{"compound": "GeP", "space_group": "P-3m1", "method": "rev-vdW-DF2", "cell volume per atom [Å³/atom]": 20, "expt.": "GeP (C2/m): volume = 20.75 Å³/atom (90 K, diffraction)"}
{"compound": "tetragonal Fe₆PtPdAg₂", "space_group": "P4mm", "method": "MACE-MPA-0 (machine-learned potential)", "lowest ω_opt(Γ) (< 0 if imaginary) [1/cm]": 44.25}
{"compound": "trigonal Yb₂O₂Te", "space_group": "P-3m1", "system": "under 3 GPa", "method": "DFT (r2SCAN)", "conduction-band effective mass [mₑ]": 0.37}
{"compound": "monoclinic Ga₂SSeTe", "space_group": "Pm", "method": "DFT (LDA)", "remark": "doubtful: it includes the strain energy of another functional's geometry", "formation enthalpy [eV/atom]": -0.5}
{"compound": "tetragonal YRh₂P₂", "space_group": "P4/nmm", "method": "DFT-PBEsol", "calculated bandgap [eV]": 0.0}
{"compound": "Ca4HgTe4S", "space_group": "Immm", "method": "DFT-PBEsol", "cell volume per atom [Å³/atom]": 29}
{"compound": "tetragonal Co₂ZrSi₂", "space_group": "I4/mmm", "method": "LAK", "remark": "doubtful: it includes the strain energy of another functional's geometry", "formation enthalpy [eV/atom]": -0.6}
{"compound": "tetragonal MgIn₂SnN₄", "space_group": "I-42m", "method": "M06-SX", "calculated bandgap [eV]": 1.6}
{"compound": "monoclinic CsK₂Ag₃C₆", "space_group": "C2/m", "method": "MACE-MPA-0 (machine-learned potential)", "lowest ω_opt(Γ) (< 0 if imaginary) [1/cm]": 14.42}
{"compound": "Sn6Ge5Si", "space_group": "P3m1", "system": "-2.4% biaxial strain in the (0001) plane", "method": "mBEEF", "DOS near E_F (about ±0.4 eV) [states/eV per atom]": 0.196}
{"compound": "tetragonal Ti₄V₅", "space_group": "I4/mmm", "method": "DFT-PBEsol", "DOS near E_F (about ±0.2 eV) [states/eV per atom]": 1.859}
{"compound": "orthorhombic Y₃GaSe₂", "space_group": "Immm", "method": "DFT (r2SCAN)", "formation enthalpy [eV/atom]": -1.7}
{"compound": "tetragonal Mo₆SnPb", "space_group": "P4/mmm", "method": "rMS-RPBEl", "formation enthalpy [eV/atom]": 0.4}
{"compound": "hexagonal Cs₄Rb₂SbP", "space_group": "P-6m2", "method": "DFT-PBEsol", "single-crystal elastic constant C44 [GPa]": 3.98, "Poisson's ratio (Voigt–Reuss–Hill average)": 0.323, "polycrystalline longitudinal elastic wave velocity v_l [km s⁻¹]": 2.136, "speed of sound (shear waves, polycrystal) [km s⁻¹]": 1.093, "Debye temperature from elastic wave velocities [K]": 101.4}
{"compound": "orthorhombic MgTiAg₄", "space_group": "Cmmm", "method": "r2SCAN+SOC", "formation enthalpy [eV/atom]": 0.0}
{"compound": "monoclinic CdN₃", "space_group": "P2₁/c", "method": "HSE06+D3", "calculated bandgap [eV]": 2.3}